Calculated properties

We ran PBE0@PBE on a sheet of InS (on the lattice of InSe) and found that its calculated band gap is 3.30 eV. When ordered Sc₀.₅Al₀.₅N [R3̄m, #166] is calculated with HSEsol, the calculated band gap is 1.54 eV. When TiMoSeS [P3m1, #156] (+1.5% strain along the [112̄0] axis, no transverse cell relaxation) is calculated with PBEsol, the calculated band gap is 0.00 eV. We ran B3LYP on BiSb3Se3Te3 [R3m] (+1.6% uniaxial strain along [100], other dimensions held) and found that its calculated band gap is 0.93 eV. When MnSnTa₂O₈ [C2/m, #12] (biaxially strained by +2.4% in the (100) plane) is calculated with PW91, the calculated band gap is 1.16 eV. We ran r2SCAN on PtCu [Pm-3m] and found that its calculated band gap is 0.00 eV. When BTaC₂ [R3m, #160] is calculated with HSEsol+SOC, the calculated band gap is 0.42 eV. We ran HSE06@PBE on ordered MgS₀.₈₇₅Se₀.₁₂₅ [P3m1, #156] (+1% strain along the [11̄00] axis, no transverse cell relaxation) and found that its calculated band gap is 3.47 eV. We ran PBE on WGeSi [Cmcm] (+1.6% uniaxial strain along [100], other dimensions held) and found that its calculated band gap is 0.00 eV. We ran GW (G0W0 from PBE) on Y₂O₃ (yttrium oxide) [P6/mmm, #191] (initialized in the P321 phase) and found that its calculated band gap is 3.45 eV. As measured, Y2O3 (bixbyite, Ia-3) has a band gap of 5.5 eV. When BaSrZr2Te6 [P-6m2] is calculated with LDA, the calculated band gap is 0.00 eV. We ran HSE06 on In₆As₅N [P31m, #157] (biaxially strained by -2.4% in the (0001) plane) and found that its calculated band gap is 0.00 eV. When CaSn₃O₄ [Cm, #8] (external pressure of 2 GPa) is calculated with B3LYP, the calculated band gap is 2.16 eV. We ran HSE03 on HfSiZr₂O₈ [I4̄2m, #121] and found that its calculated band gap is 5.54 eV. When BaSrNbZrO6 [Pmmm] (on the lattice of BaSrNbTiO6) is calculated with optB88-vdW, the calculated band gap is 0.00 eV. We ran GW (G0W0 from PBE) on rutile hafnium oxide and found that its calculated band gap is 5.82 eV. Experiment gives HfO2 (phase not stated) a band gap of 5.6 eV (approximate, gate dielectric).